Simulation summary

Ca$_2$NiTe$_4$O$_{10}$Cl$_2$ (P$\bar{1}$) / PBEsol / a-axis length: 5.490 angstrom / b-axis length: 7.137 angstrom / unit cell dimension c: 8.601 angstrom
CaRh$_3$Sn$_2$ (P6mm), strontium dopant on a calcium site (SrCa), 1 in every 6 substituted / r2SCAN / a-axis length: 5.803 angstrom / unit cell dimension c: 4.114 angstrom / ⟨d$_{NN}$⟩ (dopant site, 6-fold coordination): 3.154 angstrom / atomic volume change ΔΩ/Ω$_0$: 0.426 %
AgAlTe2 (I-42d), Cd substituting for Al, 1 in 8 / r2SCAN / a-axis length: 6.347 angstrom / unit cell dimension c: 12.33 angstrom / ⟨d$_{NN}$⟩ (dopant site, 4-fold coordination): 2.806 angstrom / atomic volume change ΔΩ/Ω$_0$: 0.974 %
Ba$_2$ZnTe$_2$F$_2$ (P$\bar{4}$m2), gallium dopant on a zinc site (GaZn), 1 in every 4 substituted / r2SCAN / a-axis length: 4.475 angstrom / unit cell dimension c: 9.509 angstrom / ⟨d$_{NN}$⟩ (dopant site, 4-fold coordination): 2.796 angstrom / atomic volume change ΔΩ/Ω$_0$: 1.389 %
anatase TiO$_2$, niobium dopant on a titanium site (NbTi), 25% Nb doping, -1% biaxial strain in the (001) plane / PBEsol / a-axis length: 3.736 angstrom / unit cell dimension c: 10.01 angstrom / ⟨d$_{NN}$⟩ (dopant site, 6-fold coordination): 1.972 angstrom / atomic volume change ΔΩ/Ω$_0$: 2.959 %
TaW$_2$S$_4$Se$_2$, two-dimensional structure / PBEsol / a-axis length: 3.251 angstrom / b-axis length: 16.89 angstrom / thickness between the outermost atoms: 3.278 angstrom
Sc$_2$IrNi$_3$ (R$\bar{3}$m), manganese dopant on a scandium site (MnSc), 1 in every 8 substituted / PBEsol / a-axis length: 4.795 angstrom / unit cell dimension c: 12.45 angstrom / ⟨d$_{NN}$⟩ (dopant site, 16-fold coordination): 2.866 angstrom / atomic volume change ΔΩ/Ω$_0$: -1.258 %
Mg$_3$PdAu (Cmcm) / r2SCAN / a-axis length: 4.679 angstrom / b-axis length: 15.87 angstrom / unit cell dimension c: 4.683 angstrom / density: 7.189 g/cm3 / average nearest-neighbour interatomic distance: 2.742 angstrom / shortest interatomic distance d$_{min}$: 2.716 angstrom
LaScB$_2$O$_6$ (R$\bar{3}$), yttrium dopant on a lanthanum site (YLa), 1 in every 4 substituted / r2SCAN / a-axis length: 4.949 angstrom / unit cell dimension c: 16.41 angstrom / ⟨d$_{NN}$⟩ (dopant site, 6-fold coordination): 2.344 angstrom / atomic volume change ΔΩ/Ω$_0$: -1.841 %
Sb$_4$Te$_3$ (R$\bar{3}$m) / r2SCAN+rVV10 / a-axis length: 4.301 angstrom / unit cell dimension c: 84.54 angstrom; vs measured: a = 4.275, c = 83.564 Å (293 K, diffraction)
Ru$_2$Ni$_2$Cu (P$\bar{3}$m1) / PBEsol / a-axis length: 2.619 angstrom / unit cell dimension c: 10.11 angstrom / density: 10.60 g/cm3 / average nearest-neighbour interatomic distance: 2.509 angstrom / average distance from Ru to its 12 nearest neighbors: 2.585 angstrom
B-type Sc$_2$O$_3$ (C2/m), copper dopant on a scandium site (CuSc) (site 2 of 3), 1 in every 12 substituted / HSE06 / a-axis length: 13.27 angstrom / b-axis length: 3.197 angstrom / unit cell dimension c: 7.931 angstrom / atomic volume change ΔΩ/Ω$_0$: 0.107 %
WMo3S2Se6 (Pm) / r2SCAN+rVV10 / a-axis length: 5.658 angstrom / b-axis length: 3.270 angstrom / unit cell dimension c: 13.00 angstrom
Ba$_2$LaRhO$_6$ (Fm$\bar{3}$m) / r2SCAN / a-axis length: 8.556 angstrom
PbCdSn$_2$Se$_4$ (P2/m) / r2SCAN / a-axis length: 7.312 angstrom / b-axis length: 4.232 angstrom / unit cell dimension c: 7.345 angstrom
Ba$_2$ScBiO$_6$ (Fm$\bar{3}$m), tin dopant on a bismuth site (SnBi), 1 in every 4 substituted / r2SCAN / a-axis length: 8.368 angstrom / ⟨d$_{NN}$⟩ (dopant site, 6-fold coordination): 2.079 angstrom / atomic volume change ΔΩ/Ω$_0$: -0.545 %